DFT results

ScRbF4 (Cmc21, No. 36) by r2SCAN → net magnetic moment 0.00 μB/atom
Os2ReWB2 (P3m1, No. 156) by r2SCAN → net magnetic moment 0.00 μB/atom
La2O2Se (P-3m1) by HSE06 → calculated least direct gap 3.63 eV
VF3 (Fd-3m, No. 227) by r2SCAN → spin polarisation of a current along its best direction 0.0 %, largest altermagnetic splitting 0.00 eV, mean altermagnetic splitting 0.000 eV
La3O4 (P-3m1, No. 164) by PBEsol → formation energy -3.27 eV/atom
Au5MgCa (I-4m2, No. 119) by r2SCAN → net magnetic moment 0.00 μB/atom
CoRbGe2O6 (Cmcm, No. 63) by r2SCAN+rVV10 → formation energy -1.82 eV/atom
VTi3B5O (Cmcm, No. 63), without spin polarization by r2SCAN → formation energy -1.37 eV/atom
NbI2Br2 (C2/m, No. 12) by r2SCAN → calculated band gap 0.27 eV
MAB phase AlMo2B2 by r2SCAN → shear modulus 146 GPa, Young's modulus 367 GPa
B1 NaH by PBE → net magnetic moment 0.00 μB/atom
HgSr2P2 (I4/mmm, No. 139) by HSE06 → calculated band gap 0.83 eV
Al2MgSe4 (R3m, No. 160) by HSEsol → formation energy -1.00 eV/atom
YLuO3 (Cm, No. 8), gap: HSE06, wavelength: 589, thickness: 500 by an independent-particle absorption spectrum (r2SCAN, shifted to HSE06's gap) → Abbe number 48.9
AgInTe2 (I-42d) by HSE06+D3 → calculated band gap 1.12 eV; vs measured: band gap 0.99 eV (300 K, indirect, absorption)
V (Pm-3n), no spin by PBE → volume 13.7 Å³/atom; vs measured: V (Im-3m): volume 13.85 Å³/atom (300 K, diffraction)
Cd3Lu2S6 (C2/m, No. 12) by r2SCAN+rVV10 → calculated band gap 2.55 eV
TaLuO4 (P2/c, No. 13) by HSE06 → calculated band gap 6.03 eV
MnBi2K2Te5 (Cm, No. 8) by r2SCAN → largest atomic moment 4.46 μB, magnetisation 0.00 T, lead of parallel spins over the best other order -54.5 meV per magnetic atom
CdZr3 (P4/mmm, No. 123) by r2SCAN → bulk modulus 93 GPa
NiCu2O4 (P2/m, No. 10) by r2SCAN → density 5.30 g/cm³, energy above competing phases 101 meV/atom, cohesive energy 4.14 eV/atom, states at Fermi level 0.30 per eV per atom
W15Zr (Pm-3m, No. 221), without spin polarization by PBE → formation energy 0.00 eV/atom
Re2VTi (Fm-3m, No. 225) by r2SCAN → net magnetic moment 0.00 μB/atom
BeLi2H4 (Fd-3m, No. 227) by r2SCAN → formation energy -0.21 eV/atom
ZnAuCu2 (P4/nmm, No. 129) by r2SCAN → formation energy -0.08 eV/atom
InAu8Y (P4/m, No. 83) by PBE → calculated band gap 0.00 eV
Os2Sr2Ba2O9 (P321, No. 150), transition: Néel by r2SCAN linear response, Monte Carlo → Néel temperature by linear response 338 K
cubic AlLaO3 (Pm-3m, No. 221) by r2SCAN → net magnetic moment 0.00 μB/atom
Fe9N8 (R3m, No. 160) by r2SCAN → density 5.52 g/cm³, cohesive energy 4.77 eV/atom
Fe2SrAs2 (I4/mmm, No. 139) by r2SCAN+rVV10 → calculated band gap 0.00 eV
Be6Si3N8 (P-4m2) by PBE → density 3.10 g/cm³, cohesive energy 5.71 eV/atom
(C2H6SBr)2(TeBr6) (P-1, No. 2) by r2SCAN+D4 → formation energy -0.23 eV/atom